rutile magnesium fluoride, (001) plane strained biaxially by -3.6%, remaining dimensions unchanged by DFT (PBEsol) -> calculated smallest direct gap 7.372 eV [observed: unstrained MgF2 (P42/mnm): band gap = 12.0 eV]
Ge₄S₂SeTe (C2/m, No. 12) by r2SCAN meta-GGA -> calculated smallest direct gap 0.207 eV
stannous fluoride (P4₁2₁2, No. 92) by r2SCAN meta-GGA -> calculated smallest direct gap 4.288 eV
zinc-blende AlP (F-43m) by PBE0@PBE -> calculated smallest direct gap 4.640 eV [observed: smallest direct gap = 3.6 eV (298 K, at zone centre)]
zincblende gallium arsenide (F4̄3m, No. 216) by PBE0 -> calculated smallest direct gap 1.453 eV [observed: band gap = 1.42 eV (sphalerite, 298 K)]
KLaHfTiO₆ (F4̄3m, No. 216), pressurized to 12 GPa by r2SCAN meta-GGA -> calculated smallest direct gap 3.011 eV
CdZn2O3 (Cm), +0.75% shear strain between [100] and [010] by DFT-LDA -> calculated smallest direct gap 0.155 eV
rocksalt barium oxide (Fm3̄m, No. 225) by DFT (PBEsol) -> calculated smallest direct gap 1.853 eV [observed: smallest direct gap = 3.98 eV (NaCl type, single crystal, 2 K, direct gap at X point)]
Fe₄GeSi₃ (R3, No. 146), (0001) biaxial strain, ε = -2% by DFT (PBE) (remark: doubtful: the gap is so narrow that the bands may be crossed or inverted) -> calculated smallest direct gap 0.088 eV
In₂GaAlP₂As₂ (Pm, No. 6) by HSE06@PBE -> calculated smallest direct gap 1.127 eV
Ba2ZrPbO6 (P4/mmm) by HSE06@PBE -> calculated smallest direct gap 2.316 eV
alpha-quartz silica, (0001) biaxial strain, ε = -1% by PBE0@PBE -> calculated smallest direct gap 8.648 eV [observed: unstrained SiO2 (P42/mnm): optical gap = 8.75 eV (single crystal, 290 K, optical absorption threshold)]
CdCl2 (R-3m), +4.5% biaxial strain in the (0001) plane, other dimensions held by HSE06@PBE -> calculated smallest direct gap 4.518 eV [observed: unstrained CdCl2 (R-3m): band gap = 6.4 eV (single crystal, near-normal-incidence reflectance)]
Sc₃InGaN₅ (I4mm, No. 107) by PBE0 -> calculated smallest direct gap 2.296 eV
rhombohedral potassium niobate (R3m, No. 160), +2% uniaxial strain parallel to [0001] by GW (G0W0 from PBE) -> calculated smallest direct gap 4.965 eV
InGaAl₂N₄ (Pm, No. 6), (001) plane strained biaxially by +2%, remaining dimensions unchanged by WC -> calculated smallest direct gap 1.465 eV
ZrSnS₄, sheet by rev-vdW-DF2 (remark: doubtful: the gap is so narrow that the bands may be crossed or inverted) -> calculated smallest direct gap 0.722 eV
CdZn5S5Se (P3m1), +2% biaxial strain in the (11-20) plane by HSE06@PBE -> calculated smallest direct gap 1.942 eV
Li₂SnMoO₆ (R3̄, No. 148), (0001) biaxial strain, ε = -4.5% by DFT (PBE) -> calculated smallest direct gap 2.834 eV
NaMgAs (P4/nmm, No. 129), uniaxial strain ∥ [100]: -1.5%, transverse dimensions constant by HSE06 hybrid DFT -> calculated smallest direct gap 1.791 eV
tausonite (strontium titanate), uniaxial strain ∥ [001]: +2%, transverse dimensions constant by B3LYP -> calculated smallest direct gap 3.851 eV [observed: unstrained SrTiO3 (Pm-3m): smallest direct gap = 3.85 eV (spectroscopic ellipsometry at room temperature)]
LaYLu₂O₆ (Pm, No. 6) by RPBE -> calculated smallest direct gap 3.654 eV
InAlPAs (Pmm2, No. 25), pressurized to 1 GPa by HSE06@PBE -> calculated smallest direct gap 1.678 eV
W₂Mo₂SeSTe₆ (Pm, No. 6) by HSE06 hybrid DFT -> calculated smallest direct gap 1.233 eV
In₃P₂As (Cm, No. 8), (001) biaxial strain, ε = -2% by HSE06@PBE -> calculated smallest direct gap 0.965 eV
Mg₂SSe (P4̄m2, No. 115), +0.5% uniaxial strain parallel to [110] by WC -> calculated smallest direct gap 2.680 eV
BiNbC₂ (P6₃mc, No. 186), pressurized to 2 GPa by DFT-LDA -> calculated smallest direct gap 0.828 eV
zinc-blende SiGe (F-43m) by PBEsol+SOC -> calculated smallest direct gap 1.490 eV
rocksalt rubidium chloride (Fm3̄m, No. 225) by HSE06+D4 -> calculated smallest direct gap 6.118 eV [observed: band gap = 8.29 eV]
PbTi₃O₈ (Cmmm, No. 65) by DFT (PBEsol) -> calculated smallest direct gap 0.979 eV
SnSi9 (I-4), on the lattice of GeSi9 by DFT-LDA -> calculated smallest direct gap 1.073 eV
Ti₂CO₂ (I4̄m2, No. 119), pressurized to 9 GPa by HSE06 hybrid DFT -> calculated smallest direct gap 1.567 eV